First-principles data

Measurements on Li3TaO4 (alloy, Fm-3m) find a band gap of 4.65 eV. Calculations on Li3TaO4 [Pmn2_1, #31] with DD-r²SCANH yield a calculated band gap of 8.64 eV.
Calculations on Li2MgSiS4 [I-4, #82] (+1% equibiaxial strain in (001)) with B1WC yield a calculated min. direct gap of 4.620 eV.
With PET-MAD-S 1.6 (machine-learned potential), we obtain for Rb2CuBr7 [I4/mmm, #139] (remark: without LO-TO splitting) a top zone-centre optical mode of 298 1/cm.
Calculations on CuH2OCl [Pmma, #51] with MACE-MPA-0+D3(BJ) (machine-learned potential) yield a formation enthalpy of -0.82 eV/atom.
Calculations on MgRuGa [Cmcm, #63] with optB88-vdW (remark: doubtful: it includes the strain energy of another functional's geometry) yield a formation enthalpy of -0.24 eV/atom.
Calculations on MoCo2Al [Fm-3m, #225] (parallel spin configuration) with MS0 yield a magnetization M of 0.74 μ_B/atom.
With PBEsol, we obtain for Na2SnS2Te [Imm2, #44] (using the Ag2SnS2Te cell parameters) a calculated min. direct gap of 1.508 eV.
With PBEsol+SOC, we obtain for CsPrS2 [R-3m] a magnetization M of 0.49 μ_B/atom.